Calculated properties

| Formula | Symmetry | System | measured | Theory | Remark | Result |
|---|---|---|---|---|---|---|
| NiAs-type SnAu | - | - | formation enthalpy -31 kJ/mol (nickel arsenide structure) | PBE+D3(BJ) | - | formation energy from the elements -0.14 eV/atom |
| 1T-hafnium diselenide | - | - | - | optB88-vdW | - | elastic stiffness coefficient c33 44.98 GPa; elastic stiffness coefficient c44 12.11 GPa |
| Sn2SbNbO6 | Pmm2 | - | - | DFT (PBEsol) | - | mass per unit volume 6.123 g/cm³; average nearest-neighbor distance ⟨d_NN⟩ 2.029 Å; lattice parameter a 3.985 Å; unit cell dimension b 5.628 Å; lattice parameter c 6.627 Å; avg. NN distance at the Sn site (6 neighbors) 2.438 Å |
| In6ClBr5 | C2/m | - | - | DFT (PBEsol) | doubtful | hole conductivity effective mass (directional harmonic mean) 0.166 m₀ |
| lanthanum oxyselenide (La2O2Se) | P-3m1 | - | volume 20.44 Å³/atom (diffraction) | PET-OMat-S+D3(BJ) (machine-learned potential) | - | mean atomic volume 20.4 Å3/atom |
| zirconium oxide (ZrO2) | P4_2/nmc | under uniaxial strain of +2% in the [001] direction, other dimensions fixed | unstrained ZrO2 (tetragonal, P42/nmc): band gap 5.8 eV | GW (G₀W₀@PBE) | - | theoretical band gap 5.62 eV |
| ZrBr | R-3m | +0.8% biaxial strain in the (0001) plane | - | PBE+D3(BJ) | doubtful | DOS within ~0.2 eV of E_F 0.188 states/eV per atom |
| rhombohedral BiFeO3 | R3c | +1.2% biaxial strain in the (0001) plane | BiFeO3 (R3c): ordered moment 3.9 μB (for Fe, give or take 0.2, including the spin that spreads onto neighbouring oxygen, at 5 K, by inelastic neutron scattering, on a single crystal) | WC | - | hole conductivity effective mass (directional harmonic mean) 2.951 m₀; largest atomic spin magnetic moment 3.578 μB |
| Cr4GaAlC2 | P-6m2 | - | - | SCAN | doubtful: it includes the strain energy of another functional's geometry | formation energy from the elements -0.15 eV/atom |
| chalcopyrite copper aluminum sulfide | I-42d | - | band gap 3.5 eV (chalcopyrite, 298 K) | PBEsol0 | - | theoretical lowest direct band-gap energy E_dir 3.724 eV |
| cubic strontium stannate | - | - | - | LDA (VWN) | - | electron effective mass 0.20 m₀ |
| InAuO2 | P6_3/mmc | - | - | DFT (PBEsol) | - | mass per unit volume 9.731 g/cm³; average nearest-neighbor distance ⟨d_NN⟩ 2.072 Å; lattice parameter a 3.313 Å; lattice parameter c 12.34 Å; avg. NN distance at the In site (6 neighbors) 2.182 Å |
| hcp ruthenium metal | - | ε_biax = +1% in the (0001) plane, all other strains zero | - | optB88-vdW | - | minimum optical phonon frequency ω_min at the Γ point (imaginary modes negative) 182.5 cm⁻¹ |
| ZnMg4O5 | I4/m | - | - | PBE+D3(BJ) | doubtful: it includes the strain energy of another functional's geometry | formation energy from the elements -2.57 eV/atom |
| Al9Nb2TaTi4 | Pmmm | +1% (010) biaxial strain | - | DFT-LDA | - | DOS within ~0.4 eV of E_F 0.628 states/eV per atom; E(ε) − E(0) 2.565 meV per atom; mean in-plane normal stress in the tension-positive convention 2.793 GPa |
| Nb3AsP2 | Cc | - | - | LAK | doubtful: it includes the strain energy of another functional's geometry | relative energy vs. C2 ordering 1.134 meV per atom |
| Y5Sb3 | P6_3/mcm | uniaxially strained by -1% along [1-100] | unstrained Y5Sb3 (P63/mcm): a = 8.889, c = 6.326 Å (powder X-ray diffraction) | DFT (PBEsol) | - | lattice parameter a 8.820 Å; lattice parameter c 6.245 Å; mass per unit volume 6.349 g/cm³; average nearest-neighbor distance ⟨d_NN⟩ 3.042 Å; minimum first-shell coordination distance d_min of Y 3.006 Å; largest Y–ligand distance in the first coordination shell 3.817 Å |
| HfTi2N3 | P21/m | - | - | DFT (PBEsol) | - | theoretical band gap 0.00 eV |
| AlRuCe2O6 | P4/mmm | at 5 gigapascals | - | DFT (PBEsol) | - | DOS within ~0.2 eV of E_F 1.300 states/eV per atom; degree of spin polarisation around E_F 81.77 %; largest atomic spin magnetic moment 0.787 μB |
| Mo3Ag | Pm-3m | - | - | DFT-LDA | - | DOS within ~0.2 eV of E_F 0.598 states/eV per atom; average electron speed at the Fermi level 6.422 10⁵ m/s |
| SnZnCu2O4 | P-3m1 | -2.4% (0001) biaxial strain | - | DFT (PBEsol) | doubtful | DOS within ~0.2 eV of E_F 0.441 states/eV per atom |
| CrSb2 | Pnnm | - | volume 22.59 Å³/atom (diffraction) | PET-OMat-S (machine-learned potential) | doubtful: it relaxed to a cell whose proportions differ from the given one's by over 8% | mean atomic volume 23.7 Å3/atom |
| SnSi6Ge7 | C2 | - | - | DFT (PBEsol) | - | theoretical lowest direct band-gap energy E_dir 0.872 eV |
| silicon carbide (SiC) | Pmma | - | SiC (β, cubic, F-43m): formation enthalpy -65.3 kJ/mol (298 K) | LAK | doubtful: it includes the strain energy of another functional's geometry | formation energy from the elements 0.62 eV/atom |